Calculated properties

| compound | symmetry | theory | result | measured |
|---|---|---|---|---|
| silver cobalt chloride (AgCoCl3) | R32, No. 155 | r2SCAN+rVV10 | ΔEf -0.9 eV per atom | - |
| rubidium chromium oxide (RbCr3O8) | C2/m, No. 12 | r²SCAN | calculated band gap Eg 1.5 eV | - |
| lanthanum iridium tin germanide (LaIrSnGe2) | I4mm, No. 107 | r²SCAN | density 9.09 g cm⁻³; cohesive energy (E_coh) 5.09 eV per atom; density of states at the Fermi level 0.33 per eV per atom | - |
| Li-Pd-Ga compound LiPdGa2 | Fm-3m, No. 225 | PBE | V/N 15 Å^3/atom | volume = 13.87 Å³/atom (diffraction) |
| bismuth cadmium vanadium oxide (BiCd2VO6) | Cmc21, No. 36 | r²SCAN | bulk modulus B0 104 GPa | - |
| K2Te2O7 | Imma, No. 74 | r²SCAN | calculated min. direct gap 1.39 eV | - |
| tantalum nickel hydride (Ta2NiH) | I4/mcm, No. 140 | r²SCAN | net magnetization 0.0 μ_B/atom | - |
| Hf-Co compound HfCo5 | P6/mmm, No. 191 | r²SCAN | V/N 13 Å^3/atom | - |